First-principles data

* GeBi3SbTe7 in P3m1, +1.2% biaxial strain in the (0001) plane: HSE06@PBE computed smallest direct gap 0.708 eV
* hexagonal diamond tin: revPBE shear modulus (Hill average) 20.85 GPa, Young's modulus (Hill average) 51.83 GPa, elastic constant C11 64.16 GPa, elastic constant C12 20.19 GPa, elastic constant C13 15.34 GPa, elastic constant C33 72.45 GPa; vs measured: Sn (I41/amd): shear modulus = 18.4 GPa (cast), Young's modulus = 49.9 GPa (cast)
* Cd3Na in Pm-3m, no. 221: PET-MAD-S 1.6 (machine-learned potential) formation energy -0.07 eV per atom
* TiCoAgAl in P4mm: DFT (PBE) (remark: without LO-TO splitting) highest zone-center phonon 301 cm⁻¹
* LAO in Imma, no. 74, same cell size and shape as LaCoO3: DFT (PBEsol) computed band gap 3.73 eV; vs measured: unstrained LaAlO3 (perovskite, R-3c): band gap = 5.6 eV
* GeSi3 in P3m1, no. 156, -1.6% strain applied along the [0001] axis: GFN1-xTB (tight binding) (remark: without LO-TO splitting) highest zone-center phonon 448 cm⁻¹; vs measured: Si0.75Ge0.25 (diamond-type random alloy, Fd-3m): highest zone-centre phonon = 502 cm⁻¹ (film, 300 K, Raman scattering)
* wurtzite gallium phosphide, +1% strain applied along the [11-20] axis: HSE06@PBE computed band gap 2.02 eV; vs measured: GaP (P63mc): band gap = 2.19 eV (nanostructure, film, 10 K, photoluminescence excitation)
* PrBaLiTeO6 in F-43m, no. 216: LDA+U volume 12.1 Å³ per atom
* Ga2B2PSb3 in R3m, no. 160: MACE-MPA-0 (machine-learned potential) bulk modulus 71 GPa
* Re3B in Cmcm, no. 63, external pressure of 6 GPa: PW91 density of states within about 0.2 eV of the Fermi level 0.548 states/eV per atom
* AlGaO3 in Cm, no. 8: LAK (remark: doubtful: it includes the strain energy of another functional's geometry) formation energy -2.75 eV per atom
* Co7Ti4Ge6 in Im-3m, no. 229, external pressure of 3 GPa: r2SCAN meta-GGA density of states within about 0.4 eV of the Fermi level 0.526 states/eV per atom
* GeBiGaSe4 in I-4m2, no. 119: PET-MAD-S 1.6 (machine-learned potential) volume 25.7 Å³ per atom
* Nb2WC3 in P-3m1, no. 164, external pressure of 5 GPa: CHGNet 0.3.0 (machine-learned potential) volume 10.9 Å³ per atom
* alpha-silicon nitride in P31c, no. 159: PW91 volume 10.8 Å³ per atom; vs measured: volume = 10.49 Å³/atom (diffraction)
* Ag5NiSn2 in Pmmn, +0.8% biaxial strain in the (100) plane: PET-OMat-S (machine-learned potential) volume 18.4 Å³ per atom
* Al3La3N2O6 in Cm, no. 8, +2.4% strain applied along the [001] axis: DFT (PBEsol) electron effective mass 0.46 electron masses
* sulfur in P3121, no. 152, +1.5% biaxial strain parallel to (0001): r2SCAN+D4 energy relative to the unstrained cell 0.393 meV/atom, mean in-plane stress, positive in tension 0.239 GPa
* β-gallium nitride, +3% strain applied along the [111] axis: DFT-LDA volume 11.4 Å³ per atom; vs measured: unstrained GaN (P63mc): volume = 11.52 Å³/atom (diffraction)
* Pd6ZrCaSi4 in P6/mmm, no. 191: MACE-MPA-0 (machine-learned potential) formation energy -0.65 eV per atom
* Ag2Ni3Sn2 in C2/m, +0.75% uniaxial strain along [010]: DFT (PBE) density of states within about 0.2 eV of the Fermi level 0.640 states/eV per atom, energy relative to the unstrained cell 0.232 meV/atom, uniaxial stress, positive in tension 0.510 GPa
* BaSrTi2O6 in Fm-3m, +1.5% uniaxial strain along [111]: PET-OMat-S (machine-learned potential) energy relative to the unstrained cell 2.441 meV/atom, uniaxial stress, positive in tension 4.065 GPa
* VTaC2 in P4/mmm: DFT (PBEsol) formation energy -0.55 eV per atom
* Na2K2OI2 in I4/mmm, no. 139: HSE06@PBE computed band gap 2.98 eV